Calculated properties

* antifluorite Li2Te in Fm-3m, +2.4% uniaxial strain along [111]: DFT (PBEsol) (remark: without LO-TO splitting) highest phonon wavenumber at q = 0 (without LO–TO splitting) 304 cm^-1
* KBiS2 in R-3m: HSE06@PBE computed band gap 2.1 eV; vs experimental value: band gap 1.55 eV (powder, diffuse reflectance)